First-principles data

r2SCAN+D3(BJ) predicts that cinnabar (HgS) (P3221) (+0.8% biaxial strain in the (11-20) plane) (remark: without LO-TO splitting) has a highest zone-center phonon frequency of 344 cm-1. Experimentally, unstrained HgS (P3121) has a highest zone-centre phonon of 342 cm⁻¹ (Raman and infrared spectroscopy).